Q: What does HSE06+D3 give for Cd₅(SH)S₄Br (Pmn2₁)?
A: The net magnetic moment is 0.0 μB/atom.

Q: What does r²SCAN give for the (221) facet of Ta₂NiRu (Cmcm)?
A: The surface energy is 2.4 J/m2.

Task: estimate the r²SCAN result for Ca2NiSi3 (C2221).
Answer: net magnetic moment 0.0 μB/atom

Task: estimate the r2SCAN+rVV10 result for SrLa₂Ga₅ (R3̄m).
Answer: net magnetic moment 0.0 μB/atom

Task: estimate the r²SCAN result for the (101) surface of Y12AgNb3O28 (P2).
Answer: surface energy 1.0 J/m2

Task: estimate the r²SCAN result for Zn4Ge5P6Te (F-43m).
Answer: shear modulus 49 GPa and Young's modulus 120 GPa

Task: estimate the r²SCAN result for Ti₂PSe₂ (P6₃/mmc).
Answer: volume 20 Å³/atom

Task: estimate the r²SCAN result for rock-salt scandium mononitride.
Answer: volume 11 Å³/atom
In the lab, ScN (Fm-3m) shows a volume of 11.39 Å³/atom (diffraction).

Task: estimate the r²SCAN result for Bi₂ZnS₄ (Fd3̄m).
Answer: volume 25 Å³/atom

Task: estimate the r²SCAN result for YSe₂ (yttrium diselenide) (P4/nmm).
Answer: bulk modulus 82 GPa

Q: What does G0W0 from r2SCAN (with r2SCAN's spin-orbit coupling added) give for Ca₇Ge₉O₂₄ (P1)?
A: The calculated least direct gap by G0W0 with spin-orbit coupling is 3.61 eV and the calculated excess of the least direct gap over the band gap by G0W0 with spin-orbit coupling is 0.05 eV.

Task: estimate the r²SCAN result for Y₇TiIr₁₆O₄₈ (P31m).
Answer: volume 12 Å³/atom